First-principles data

InAl3As3Bi [Amm2, no. 38]; DFT (r2SCAN); effective mass of electrons: 0.08 m₀
PtSn2ZrSe8 [P2/m, no. 10]; HSE06+D3; a-axis length: 6.314 Å; cell length b: 7.458 Å; lattice constant c: 6.567 Å; density ρ: 6.205 g cm⁻³; ⟨dNN⟩: 2.586 Å; ∠(a, c) of the conventional cell: 90.65 °
Al4CuPtCa2 [Amm2, no. 38]; DFT-PBEsol; θD from elastic constants: 369.9 K
H4FeO2Cl2 [C2/m, no. 12], uniaxially strained by +3% along [001]; r²SCAN+rVV10; max. atomic spin moment ms: 3.632 μ_B
PICl6 [P-421m]; HSE06+D3; computed energy gap: 3.4 eV
Cd3Au4Nb2 [P-3m1, no. 164]; PET-MAD-S 1.6 (machine-learned potential); C44: 26.59 GPa; ν (Hill average): 0.387; longitudinal wave velocity of the polycrystalline aggregate: 3.523 km/s; transverse wave speed cT in a polycrystalline solid: 1.513 km/s; θD from elastic constants: 192.7 K
VWMnGe [F-43m]; hybrid DFT (HSE06) (remark: not the ground state; doubtful: it includes the strain energy of another functional's geometry); heat of formation: 0.5 eV per atom
MoCrN2 [P4/mmm, no. 123], 6 GPa; DFT (LDA); DOS within ~0.2 eV of EF: 0.756 states/eV per atom; ⟨vF⟩: 3.815 10⁵ m/s; spin polarization near the Fermi level: 11.62 %; max. atomic spin moment ms: 1.872 μ_B
CuPt [C2/m, no. 12]; PET-OMat-S (machine-learned potential); heat of formation: -0.1 eV per atom
FeTi2LuN [P4/mmm, no. 123], 3 GPa; revTPSS; volume: 14 Å^3/atom
SnZnY [P6_3/mmc, no. 194], (0001) plane strained biaxially by +1%; MACE-MPA-0 (machine-learned potential); strain energy: 1.174 meV atom⁻¹; mean in-plane normal stress in the tension-positive convention: 0.794 GPa
C8H6N2S6 [P2_1/c, no. 14], 0.5 GPa; mTASK; direction-averaged hole mass mh (harmonic mean): 1.204 m₀
MgPb3S4 [Cmmm, no. 65]; DFT (LDA) (remark: doubtful: it includes the strain energy of another functional's geometry); heat of formation: -0.9 eV per atom
PbZrSr2O6 [P2_1/c, no. 14]; DFT-PBEsol; volume: 14 Å^3/atom
Ga2Bi2BaO7 [R32, no. 155]; LAK (remark: doubtful: it includes the strain energy of another functional's geometry); heat of formation: -2.0 eV per atom
HfSiO4 [F-43m], +2.4% uniaxial strain along [110]; DFT-PBEsol; volume: 23 Å^3/atom; vs expt.: unstrained HfSiO4 (I41/amd): volume = 10.73 Å³/atom (diffraction)